With r²SCAN+rVV10, we obtain for IrCuAl2 (Fm-3m, cubic) a heat of formation of -0.6 eV/atom. Calculations on Sc2ZrCu3 (P4/mmm, tetragonal) with vdW-DF-C09 yield a D(E) averaged from about 0.2 eV below to about 0.2 eV above EF of 0.950 states/eV per atom. Calculations on Ti3Ni2Au3 (P-62m, hexagonal) with r²SCAN+rVV10 yield a cell volume per atom of 15 Å³ per atom. Calculations on Mo2AuC (P6_3/mmc, hexagonal) with PBEsol+DMFT yield a largest persistent d-electron local moment in the paramagnet of 0.132 Bohr magnetons, a maximum equal-time d-shell moment of 1.762 Bohr magnetons and a quasiparticle mass renormalization of 1.099. Calculations on MgAg2ZrSe4 (I-42m) with LAK yield a me* of 1.13 m_0. With MACE-MPA-0 (machine-learned potential), we obtain for Ta3Mo2WB6 (C2) a cell volume per atom of 11 Å³ per atom. With rev-vdW-DF2, we obtain for Hf2CrIn (P4/mmm, tetragonal) a D(E) averaged from about 0.2 eV below to about 0.2 eV above EF of 0.735 states/eV per atom and an average vF of 3.170 10⁵ m/s. Calculations on ordered Sc0.25Ga0.25Al0.5N (P4mm, tetragonal) (under 6 GPa) with HSE yield a calculated band-gap energy of 1.9 eV. With r²SCAN, we obtain for ordered Mg0.5Zn0.5S0.25Se0.75 (P3m1, trigonal) (+2% strain along the [11-20] axis, no transverse cell relaxation) a total (electronic + ionic) dielectric constant of 8. Calculations on HfScB4 (P6/mmm, hexagonal) (superlattice period 1 + 1) with r²SCAN yield an electron-phonon resistivity at 300 K of 7 micro-ohm cm. With r²SCAN, we obtain for stannite Cu2CdSnTe4 (+0.8% uniaxial deformation along [001]) an E_strain of 0.210 meV/atom and a σ (uniaxial, tension positive) of 0.287 GPa. Experiment gives Cs2PbCl6 (Fm-3m) a volume of 31.38 Å³/atom (diffraction). With r²SCAN+rVV10, we obtain for Cs2PbCl6 (P-3m1) a cell volume per atom of 31 Å³ per atom. With SevenNet-0 (machine-learned potential), we obtain for epsilon-Ti2N (P42/mnm) (remark: without LO-TO splitting) a highest phonon wavenumber at q = 0 (without LO–TO splitting) of 519 1/cm. Calculations on Ge2As2Te5 (P-3m1, trigonal) (-2.25% uniaxial deformation along [11-20]) with rVV10 (remark: without LO-TO splitting) yield a highest phonon wavenumber at q = 0 (without LO–TO splitting) of 180 1/cm. With GGA-PBEsol, we obtain for BaMg2SeS2 (Immm, orthorhombic) (+3% strain along the [001] axis, no transverse cell relaxation) an E_strain of 6.277 meV/atom and a σ (uniaxial, tension positive) of 2.737 GPa. Calculations on VW2S4 (C2/m, monoclinic) with WC yield a D(E) averaged from about 0.2 eV below to about 0.2 eV above EF of 0.468 states/eV per atom, a near-EF spin polarization of 14.91 % and a largest single-site spin moment (m_max) of 2.334 Bohr magnetons. With mBJ, we obtain for Ba2ZrPtO6 (Fm-3m) (remark: doubtful) a hole effective mass mh* harmonically averaged over directions of 2.333 m_0. Calculations on MgY4Ga3 (P4/mmm, tetragonal) with PET-OMat-S (machine-learned potential) yield a lowest ω_opt(Γ) (< 0 if imaginary) of 62.45 1/cm. Calculations on HfIn3N4 (Pm-3m) (-0.8% biaxial strain in the (110) plane) with TPSS yield a calculated band-gap energy of 0.0 eV. With MS-B86bl, we obtain for Ba2MnH7 (Cm, monoclinic) a heat of formation of -0.3 eV/atom. With r²SCAN, we obtain for CdCN2 (I-42d) (remark: without LO-TO splitting) a highest phonon wavenumber at q = 0 (without LO–TO splitting) of 2076 1/cm. With mBEEF, we obtain for ZrS (P4/nmm, tetragonal) (remark: doubtful) an average vF of 4.877 10⁵ m/s. With rVV10, we obtain for Hf2PtSe4Te2 (P3m1) a cell volume per atom of 27 Å³ per atom. With MACE-MPA-0 (machine-learned potential), we obtain for ZnMnF6 (R-3) a cell volume per atom of 13 Å³ per atom.